Calculated properties

2H-WSe2 (P63/mmc) by LDA => average volume per atom 19.5 Å3/atom [expt.: volume = 20.26 Å³/atom (diffraction)]